Calculated properties

The (001) surface of W2Mo [I4/mmm] (slab thickness = 4.7 Å) was studied in r2SCAN meta-GGA, where its WF equals 4.06 eV.

Se substituting for Sb (next to 4 Ga) in In3Ga3As4Sb2 [P3m1] (1 in 6) was studied in PBEsol+D3 (remark: doubtful: it includes the strain energy of another functional's geometry), where its substitution energy equals -0.31 eV.

Within DFT (PBE), MgLaGa [P-62m] is found to have a theoretical Eg of 0.00 eV.

Within HSE06 hybrid DFT, sphalerite (ZnS) is found to have a theoretical Eg of 3.48 eV. In the lab, ZnS (F-43m) shows a band gap of 3.54 eV (sphalerite, 298 K).

ordered ZnS0.8Se0.2 [Cm] was studied in Stillinger-Weber (force field), where its G_VRH equals 28.60 GPa, its Young's modulus (Voigt–Reuss–Hill average) equals 76.88 GPa, its ν_VRH equals 0.344, its polycrystalline longitudinal sound velocity equals 5.274 km/s, its aggregate shear-wave velocity VS equals 2.572 km/s and its Debye temperature ΘD from the average sound velocity equals 314.3 K.

The (110) surface of HfPdBi [I4mm] (slab thickness = 14.3 Å) was studied in r2SCAN+SOC, where its WF equals 3.92 eV.

Within DFT (PBE), Al3GaP2As2 [Fmm2] is found to have a volume per atom of 22.2 Å³ per atom.

Within DFT (PBE), the (11-20) surface of LuHf2Zr [P-6m2] (slab thickness = 4.8 Å) is found to have a WF of 3.15 eV.

greenockite (CdS) was studied in HSE06@PBE, where its theoretical minimum direct energy gap equals 1.974 eV. In experiments on it, the band gap is 2.5 eV.

Within r2SCAN meta-GGA, tin replacing antimony in Cu3SbSe4 [I-42m] (1 in every 4 substituted) is found to have a substitution energy of -0.98 eV.

CaAl2PbSi [P3m1] was studied in PET-OMat-S (machine-learned potential), where its elastic stiffness c44 equals 1.61 GPa.

A 2D sheet of HfSnSe2Te2 [Pm] (2-layer) was studied in rev-vdW-DF2, where its density of states within about 0.2 eV of the Fermi energy equals 0.218 states/eV per atom.

The (110) surface of ordered NiGe0.5Si0.5 [Pmm2] (slab thickness = 6.9 Å) was studied in r2SCAN meta-GGA, where its density of states within about 0.2 eV of the Fermi energy equals 0.349 states/eV per atom.

Bismuth replacing molybdenum (site 1 of 2) in ordered W0.25Mo0.75S2 [Imm2] (1 in every 6 substituted) was studied in DFT-LDA (remark: doubtful: it includes the strain energy of another functional's geometry), where its substitution energy equals 6.78 eV.

Within DFT (PBE), a neutral Ge-on-C antisite (next to 1 Ge and 3 Si) in GeSiC2 [R3m] (28-atom cell, from the pure elements) is found to have an E_f of 3.09 eV.

Thallium replacing mercury in Cd2HgTe3 [P3m1] (1 in every 4 substituted) was studied in HSE06 hybrid DFT, where its theoretical occupied-unoccupied gap equals 0.000 eV.